Computed values

With HSE, we obtain for zinc-blende GaN in F-43m (+0.8% uniaxial strain along [110]) an average volume per atom of 11 Å³ per atom. When unstrained GaN (P63mc) is measured, the volume is 11.52 Å³/atom (diffraction).
Calculations on MoReS2Te2 in Imm2 (+1.6% biaxial strain in the (001) plane) with GGA-PBEsol yield an average volume per atom of 22 Å³ per atom.
With GGA-PBEsol, we obtain for ZrNbCN in Pmma ((001) biaxial strain, ε = +1%) an average volume per atom of 12 Å³ per atom.
With GGA-PBEsol, we obtain for Pt2Ni3TiAl6 in Amm2 (uniaxially strained by +0.75% along [100]) an average volume per atom of 13 Å³ per atom.
With MACE-MPA-0 (machine-learned potential), we obtain for Co4Ga in I4/m ((001) biaxial strain, ε = -3.6%) an average volume per atom of 11 Å³ per atom.
With r²SCAN, we obtain for Cu2SnTe3 in Cmc21 (-1% biaxial strain in the (001) plane) an average volume per atom of 28 Å³ per atom.
With GGA-PBEsol, we obtain for FePt2Zn in P4/mmm an average volume per atom of 14 Å³ per atom.
With PET-OMat-S (machine-learned potential), we obtain for ordered Ga0.8Al0.2As0.2Sb0.8 in Imm2 an average volume per atom of 29 Å³ per atom.
With r2SCAN+D3(BJ), we obtain for AlAsSe in P2_1/m an average volume per atom of 26 Å³ per atom.
With GGA-PBEsol, we obtain for FeNi2Al3 in P4/mmm an average volume per atom of 12 Å³ per atom.
With PET-MAD-S 1.6+D3(BJ) (machine-learned potential), we obtain for C3H12GaN in R3m (pressure: 2 GPa) an average volume per atom of 8 Å³ per atom. When C3H12GaN (R3m) at ambient pressure is measured, the volume is 9.78 Å³/atom (150 K, diffraction).
Calculations on ZrIr6Al in P4/mmm (-2% uniaxial strain along [001]) with GGA-PBEsol yield an average volume per atom of 15 Å³ per atom.